Calculated properties

AlB2-type MgB2 (space group P6/mmm) by r²SCAN+SOC → volume 9.5 Å3/atom; vs measured: volume 9.68 Å³/atom (diffraction)
VPd₂Cu (space group P4/mmm) by PET-OMAD-S (machine-learned potential) → modulus of rigidity (Hill average) 76.47 GPa, polycrystalline Young's modulus (Hill) 202.1 GPa, C11 302.1 GPa, C12 101.4 GPa, C13 162.3 GPa, C33 241.3 GPa